In4Al4PAs7 (space group R3m) by rMGGAC (remark: doubtful: the run may have ended in a false, metastable or unconverged electronic or spin state) => theoretical band gap 1.76 eV
TaCrC (space group P3m1) by HSE12 => theoretical band gap 0.00 eV
KLaS2 (space group P63/mmc) by r²SCAN+D3(BJ)-ATM => theoretical band gap 2.95 eV; vs lab value: KLaS2 (R-3m): band gap = 3.82 eV (doped, band edge in photoluminescence excitation)
PtF4 (space group Fdd2) by rev-vdW-DF2 => theoretical band gap 1.31 eV
LiLa2CuO2S2 (space group P-4m2), +0.8% biaxial strain in the (100) plane by evGW0@r²SCAN => theoretical band gap 3.57 eV
HfTiSe2Te2 (space group P2/m), -2% uniaxial strain along [010] by HSE06+D3(BJ) => theoretical band gap 0.00 eV
TiSn2Te6 (space group P-31m) by r²SCAN+D3(BJ) => theoretical band gap 0.00 eV
TiTaGaC (space group P-3m1), -1.5% biaxial strain in the (0001) plane by HSE06 => theoretical band gap 0.00 eV
LaAgMo2O8 (space group I-4), (001)-plane biaxial strain: +3% by DD-RSH-CAM => theoretical band gap 5.57 eV
ZrNbMoP3 (space group R3) by HSE06 => theoretical band gap 0.00 eV
Au4ZnGe2 (space group P4/mmm), in the unit cell of Rh4ZnGe2 by HSE03+SOC => theoretical band gap 0.00 eV
Zr3Pd4As4 (space group I-42m) by MS1 => theoretical band gap 0.66 eV
CaYSeS (space group R3m), shear strain of +2.4% between the [0001] and [1-100] directions by LDA => theoretical band gap 0.00 eV
CaBi2S4 (space group R-3m) by PBEsol+D3 => theoretical band gap 0.85 eV
Zr2TiS3H3Br3 (space group Cm) by PBEsol+DMFT => theoretical band gap 1.35 eV
Sc3AlN (space group Pm-3m) by HISS+SOC => theoretical band gap 0.00 eV
Cd2Hg2ZnSe5 (space group Cm), (001)-plane biaxial strain: +1.5% by AM05 => theoretical band gap 0.00 eV
BaSrAuGe (space group R3m) by HSE06 => theoretical band gap 0.00 eV
In5Al2As4Bi3 (space group R3m) by HSE06 => theoretical band gap 0.00 eV
BeCd3Te4 (space group Amm2) by LC-ωPBE => theoretical band gap 6.57 eV
AgP2 (space group P21/c), (100)-plane biaxial strain: +2% by GW (G0W0 from r²SCAN) => theoretical band gap 1.22 eV
CaZnSn (space group P63mc), at 1 GPa by HSE06 => theoretical band gap 0.00 eV
MoSe2 (space group P42/mnm) by HSE06 => theoretical band gap 0.00 eV; vs lab value: MoSe2 (2H, P63/mmc): band gap = 1.14 eV (single crystal, 300 K, photoluminescence)
Ga4N2PAs (space group P3m1) by HSE06 => theoretical band gap 0.00 eV